First-principles data

Calculations on C6H8Cl2N2Pd (space group P2/c) with r2SCAN+rVV10 yield a volume of 11.2 Å³ per atom. When C6H8Cl2N2Pd (P2/c) is measured, the volume is 11.60 Å³/atom (296 K, diffraction).

With SevenNet-0 (machine-learned potential), we obtain for Hf3Ni3Ge2Si (space group P-62m) a volume of 15.0 Å³ per atom.

Calculations on alpha-NbPd3 (-2.4% biaxial strain in the (001) plane) with DFT-r2SCAN yield a volume of 15.0 Å³ per atom. In experiments on unstrained NbPd3 (I4/mmm), the volume is 15.01 Å³/atom (diffraction).

With MACE-MPA-0+D3(BJ) (machine-learned potential), we obtain for AuCuBi2O2S2 (space group P-4m2, tetragonal) a volume of 16.7 Å³ per atom.

With DFT-PBEsol, we obtain for Co2NiIn3 (space group I4/mmm, tetragonal) (I4/mmm order with 67% unlike pairs) a volume of 14.7 Å³ per atom.

With SCAN+rVV10, we obtain for Sn3S4Te2 (space group P3m1, trigonal) a volume of 26.1 Å³ per atom.

With r2SCAN+rVV10, we obtain for Pd4CuNiIn6 (space group I4/mmm, tetragonal) a volume of 16.7 Å³ per atom.

Calculations on AlB4N3As2 (space group R3m, rhombohedral) with GFN1-xTB (tight binding) yield a volume of 10.1 Å³ per atom.

With DFT-PBEsol, we obtain for Nb2TaV2Al (space group C2/m, monoclinic) a volume of 15.8 Å³ per atom.

Calculations on Sr3Cu2Fe2O5S2 (space group I4/mmm, tetragonal) (-2% biaxial strain in the (001) plane) with SevenNet-l3i5 (machine-learned potential) yield a volume of 14.6 Å³ per atom.

Calculations on InAlPAs (space group Cm) with DFT-r2SCAN yield a volume of 24.2 Å³ per atom.

Calculations on Mg4ZrAg5 (space group P4/mmm, tetragonal) with WC yield a volume of 18.0 Å³ per atom.

With DFT-PBEsol, we obtain for LuCuNiGe2 (space group I-4m2) a volume of 15.5 Å³ per atom.

Calculations on Co3PdTe8 (space group C2/m, monoclinic) (-1.6% uniaxial strain along [010]) with DFT-r2SCAN yield a volume of 23.7 Å³ per atom.

With CAM-B3LYP, we obtain for ScNi2TaO6 (space group R3, rhombohedral) a volume of 10.9 Å³ per atom.

Calculations on Pd5AuGe3 (space group P63/mcm) (at 2.5 GPa) with DFT-HSE06 yield a volume of 15.1 Å³ per atom.